First-principles data

compound & space group & system & functional & remark & result & observed \\
\hline
Mg$_{3}$Zn$_{2}$S$_{5}$ & C2/m & - & GGA-PBEsol & - & E$_{f}$ -1.10 eV atom⁻¹ & - \\
Cd$_{2}$HgS$_{3}$ & I$\bar{4}$m2 & under biaxial strain of -2% in the (001) plane & PET-OMat-S+D3(BJ) (machine-learned potential) & - & cell volume per atom 25.2 Å³/atom & - \\
Nb & Im-3m & - & GGA-PBEsol & - & cell volume per atom 17.5 Å³/atom & volume 17.98 Å³/atom (diffraction) \\
HfW$_{3}$Si$_{8}$ & Cmmm & - & PET-OMAD-S (machine-learned potential) & - & min. optical phonon freq. at Γ (imag. as negative) 105.8 cm-1 & - \\
CuInSTe & I2$_{1}$2$_{1}$2$_{1}$ & - & PET-OMat-S (machine-learned potential) & - & min. optical phonon freq. at Γ (imag. as negative) 54.95 cm-1 & - \\
Rb$_{2}$WI$_{6}$ & Fm$\bar{3}$m & - & GGA-PBE & - & cell volume per atom 42.6 Å³/atom & - \\
NbFeP & F$\bar{4}$3m & - & GGA-PBEsol & doubtful & low-frequency dielectric constant 39.2 & - \\
FePtPdNi & Pmmm & +2% [010] uniaxial strain, lateral dimensions fixed & MACE-MPA-0 (machine-learned potential) & - & strain energy 4.838 meV atom⁻¹; σ (uniaxial, tension positive) 5.538 GPa & - \\